compound & space group & system & functional & remark & result & expt. \\
\hline
AgCu4In & F-43m & neutral In vacancy defect, 24-atom supercell & HSE06 hybrid DFT & - & density of states within about 0.4 eV of the Fermi level 0.261 states/eV per atom & - \\
Lu2O3 & R-3c & N substituting for O, 1 in 18 & r2SCAN meta-GGA & - & calculated widest gap near the Fermi level 2.769 eV; calculated gap between filled and empty levels 1.096 eV & undoped Lu2O3 (Ia-3): band gap = 5.5 eV \\
Mg3Sc4Ru & P4/mmm & neutral Ar interstitial, 32-atom cell & GGA-PBEsol & - & density of states within about 0.4 eV of the Fermi level 0.818 states/eV per atom & - \\
Y2Ir4RhB4 & Fmmm & - & r2SCAN meta-GGA & - & lattice constant a 5.486 Å; lattice constant b 9.682 Å; lattice constant c 11.35 Å & - \\
Ti4IrAu & P4/mmm & (110) slab, 6.4 Å slab & r2SCAN+SOC & - & calculated band gap 0.00 eV & - \\
WSn3S4Se4 & Cm & - & WC & - & density of states within about 0.4 eV of the Fermi level 0.386 states/eV per atom & - \\
Au2O3 & Fdd2 & - & GGA-PBEsol & - & volume 13.1 Å³ per atom & volume = 12.95 Å³/atom (diffraction) \\
SrMgZn2F8 & Cmmm & (010) slab, 7.0 Å slab & HSEsol & - & ionization potential 9.60 eV & - \\
Sc3PdAg2 & P4/mmm & (101) slab, 9.5 Å slab & HSE06 hybrid DFT & - & work function 3.43 eV & - \\
LaRuNiGa2 & P4/nmm & neutral Ga vacancy (4-fold site), 30-atom cell, from the pure elements & HSE06 hybrid DFT & doubtful: it includes the strain energy of another functional's geometry & defect formation energy 2.36 eV & - \\
Ca2LaAg2Al7 & R-3m & - & r2SCAN-L & - & calculated band gap 0.00 eV & - \\
CuSn4 & Ccce & - & MACE-MPA-0 (machine-learned potential) & - & bulk modulus 49 GPa & - \\
CuAu-ordered CuAlSe2 & - & Ni dopant on a Cu site, 1-in-8 replacement & r2SCAN+D3(BJ) & - & net spin moment of the cell 1 μB; largest spin moment on one atom 0.656 μB & - \\
GaB2P2Sb & P3m1 & Si dopant on a P site (next to 3 B and 1 Ga), 1-in-8 replacement & r2SCAN meta-GGA & - & substitution energy 0.29 eV & - \\
TiSi3O8 & P3m1 & - & GW (G0W0@HSE06) & - & calculated band gap 7.88 eV & - \\
Hf2TaSSe5 & P3m1 & neutral S-on-Se antisite (site 5 of 5), pure-element reservoirs, 36-atom supercell & rVV10 & - & defect formation energy -0.68 eV & - \\